DFT results

| compound | space group | case | functional | remark | result | observed |
|---|---|---|---|---|---|---|
| CaRu3B2 | P6/mmm | - | WC | - | density of states N(E) averaged over approximately EF ± 0.2 eV 1.024 states/eV per atom | - |
| Pd5NiTa4 | Cmmm, orthorhombic | - | r2SCAN | - | density of states N(E) averaged over approximately EF ± 0.2 eV 0.655 states/eV per atom | - |
| NiCu5 | P4/mmm, tetragonal | - | PBEsol+SOC | - | density of states N(E) averaged over approximately EF ± 0.2 eV 0.473 states/eV per atom | - |
| AuVTi2 | P4/mmm, tetragonal | - | LDA (VWN) | doubtful: the average over energy may be far from the value at the Fermi level itself, and can even change the other way | density of states N(E) averaged over approximately EF ± 0.2 eV 1.091 states/eV per atom | - |
| NiPtCo2Mo2 | P4/mmm, tetragonal | on the lattice of Fe2Co2PtNi | HLE17 | - | density of states N(E) averaged over approximately EF ± 0.2 eV 0.973 states/eV per atom | - |
| NiCo3 | Pm-3m, cubic | at 1.5 GPa | r2SCAN | - | density of states N(E) averaged over approximately EF ± 0.2 eV 0.756 states/eV per atom; ⟨vF⟩ 3.788 10⁵ m/s; near-EF spin polarization -67.10 %; maximum spin magnetic moment on a single atom 1.962 μ_B | - |
| PtMn | Pm-3m | - | rSCAN | not the ground state | density of states N(E) averaged over approximately EF ± 0.2 eV 0.428 states/eV per atom; ⟨vF⟩ 7.449 10⁵ m/s; near-EF spin polarization -30.82 %; maximum spin magnetic moment on a single atom 4.170 μ_B | PtMn (P4/mmm): ordered moment = 4.3 μB (powder, for Mn, 295 K, neutron diffraction) |
| CuRhZrSc | F-43m, cubic | - | HISS | - | density of states N(E) averaged over approximately EF ± 0.2 eV 0.524 states/eV per atom; ⟨vF⟩ 5.446 10⁵ m/s; GH 46.79 GPa; Hill-averaged Young's modulus 126.4 GPa; single-crystal elastic constant C11 199.8 GPa; single-crystal elastic constant C12 111.4 GPa | - |
| SnLaMg | I4/mmm, tetragonal | - | WC | doubtful: the average over energy may be far from the value at the Fermi level itself, and can even change the other way | density of states N(E) averaged over approximately EF ± 0.2 eV 0.538 states/eV per atom | - |
| WHfZrO6 | P312 | - | PBEsol | - | density of states N(E) averaged over approximately EF ± 0.2 eV 0.757 states/eV per atom | - |
| D022 Ni3V | I4/mmm, tetragonal | +1.12% shear strain between [100] and [001] | optB88-vdW | - | density of states N(E) averaged over approximately EF ± 0.2 eV 0.684 states/eV per atom; ⟨vF⟩ 2.693 10⁵ m/s; E_strained − E_unstrained 0.476 meV atom⁻¹; shearing stress (τ) 1.271 GPa | - |
| FeCa2O3 | Immm, orthorhombic | - | r2SCAN | - | density of states N(E) averaged over approximately EF ± 0.2 eV 0.178 states/eV per atom; near-EF spin polarization -9.86 % | - |
| Ir2HfSc | I4/mmm, tetragonal | - | HSE06 | - | density of states N(E) averaged over approximately EF ± 0.2 eV 0.271 states/eV per atom; ⟨vF⟩ 7.777 10⁵ m/s | - |
| NiPtCo4 | P6/mmm, hexagonal | at 3 GPa | MS-B86bl | - | density of states N(E) averaged over approximately EF ± 0.2 eV 0.732 states/eV per atom; near-EF spin polarization -62.03 %; maximum spin magnetic moment on a single atom 1.987 μ_B | - |
| AlZr2N | R-3m, rhombohedral | on the lattice of Ti2AlN | r2SCAN | - | density of states N(E) averaged over approximately EF ± 0.2 eV 0.289 states/eV per atom; ⟨vF⟩ 5.587 10⁵ m/s; orientationally averaged unscreened plasma frequency 4.596 eV; ħω_p,ab 4.725 eV; free-carrier plasma energy in the c direction 4.327 eV; orientationally averaged ρλ figure of merit 14.64 10⁻¹⁶ Ω m² | - |
| Au2LaSrP2 | P-3m1, trigonal | -3.6% uniaxial strain along [11-20], other dimensions held | HSE06 | - | density of states N(E) averaged over approximately EF ± 0.2 eV 0.296 states/eV per atom; E_strained − E_unstrained 16.64 meV atom⁻¹; uniaxial stress σ (positive in tension) -6.753 GPa | - |